Computed values

CdSSe4 (Pmn21, orthorhombic) was studied in PBE0@PBE, where its calculated energy gap equals 2.1 eV. Within HSE06@PBE, wurtzite AlSb (+2.25% biaxial strain in the (0001) plane, other dimensions held) is found to have a calculated energy gap of 1.3 eV. Measurements on unstrained AlSb (zincblende, F-43m) find a band gap of 1.62 eV. ordered CsI0.75Br0.25 (Im-3m, cubic) (at 1.5 GPa) was studied in r2SCAN+D3(BJ), where its calculated energy gap equals 4.6 eV. Within LDA, ReSSe (P-6m2, hexagonal) (on the lattice of WSSe) is found to have a calculated energy gap of 0.0 eV. Experiment gives unstrained ReSSe (alloy, P-1) an optical gap of 1.39 eV (exciton peak in optical absorption). Within r2SCAN, zinc-blende MgS (+1.5% uniaxial strain along [111]) is found to have a calculated energy gap of 4.1 eV. Within HSE06@PBE, ordered ZnS0.5Se0.5 (R3m, rhombohedral) is found to have a calculated energy gap of 2.4 eV. Within GW (G0W0 from PBE), ordered Sr0.5Ca0.5S (P4/mmm, tetragonal) is found to have a calculated energy gap of 4.1 eV. chalcopyrite AlCuS2 (-1% uniaxial strain along [100]) was studied in revPBE+D3(BJ), where its calculated energy gap equals 1.6 eV. When unstrained AlCuS2 (chalcopyrite, I-42d) is measured, the band gap is 3.5 eV. Within TPSS, ordered Fe2As0.5P0.5 (P4mm, tetragonal) is found to have a calculated energy gap of 0.0 eV. Within PBEsol, karrooite (Ti2MgO5) (Cmcm, orthorhombic) is found to have a calculated energy gap of 2.8 eV. Measurements on Ti2MgO5 (Cmcm) find a band gap of 3.4 eV (pseudobrookite). Within HSE06@PBE, wurtzite CdSe (P63mc, hexagonal) (+3% uniaxial strain along [0001], other dimensions held) is found to have a calculated energy gap of 1.3 eV. In the lab, unstrained CdSe (P63mc) shows a band gap of 1.8 eV (0 K). Ge2SbAsTe5 (P3m1, trigonal) was studied in HSEsol (remark: doubtful: the step to a band edge, which was taken from another method's bands, may not hold here), where its calculated energy gap equals 0.4 eV.